Q: What does HSE06+D3 give for Ba2 Co1 O6 W1 (space group Fm-3m, No. 225)?
A: The volume per atom is 12.9 Å3/atom.
When it is measured, the volume is 13.33 Å³/atom (diffraction).

Q: What does r2SCAN+D4 give for fluorite europium(II) fluoride?
A: The zone-center TO phonon frequency is 189 cm⁻¹.
When it is measured, the zone-centre TO phonon is 194 cm⁻¹ (fluorite, 298 K).

Task: estimate the vdW-DF2 result for orthorhombic lanthanum ferrite.
Answer: formation energy per atom -2.73 eV atom⁻¹
In experiments on it, the formation enthalpy is -1351 kJ/mol, or -2.801 eV/atom (compiled experimental thermochemistry).

Task: estimate the HSE06, corrected for spin-orbit coupling result for Na3WO4Cl (space group P4/nmm).
Answer: calculated band gap 6.26 eV